Simulation summary

Task: estimate the HSE06 result for HfTaNbWC4 (space group Cm) (-1.5% axial strain in the [001] direction).
Answer: volume 11.0 Å³ per atom

Task: estimate the PBEsol result for Cs2Au2SeS5 (space group C2).
Answer: theoretical band gap 1.55 eV

Q: What does CHGNet 0.3.0 (machine-learned potential) give for BiNbO4 (space group I41/a) (remark: without LO-TO splitting)?
A: The highest zone-center phonon frequency is 691 cm⁻¹.
Experimentally, BiNbO4 (Pnna) has a highest zone-centre phonon of 894 cm⁻¹ (powder, Raman scattering at room temperature).

Q: What does PET-OMat-S (machine-learned potential) give for TiRu2Ga (space group Fm-3m) (keeping the TiCo2Ga lattice)?
A: The shear modulus (Hill average) is 130.0 GPa, the Young's modulus (Hill average) is 349.9 GPa, the elastic constant C11 is 509.4 GPa, the elastic constant C12 is 313.6 GPa, the elastic constant C44 is 157.2 GPa and the Poisson's ratio (Hill average) is 0.346.

Task: estimate the SevenNet-0 (machine-learned potential) result for Rh2AgGe (space group Fm-3m).
Answer: lowest optical phonon at the zone centre (negative if imaginary) 108.2 cm⁻¹

Q: What does PBEsol give for MgGaAlSe2TeS (space group P1) (P1 chemical order, 100% hetero-pairs)?
A: The volume is 25.8 Å³ per atom.

Task: estimate the rVV10 result for NbSeSH (space group R3m) (-3% axial strain in the [11-20] direction).
Answer: volume 16.1 Å³ per atom

Q: What does HSE06 give for PdCo2PtGe2 (space group Amm2) (3 GPa)?
A: The net magnetic moment is 0.00 μB per atom.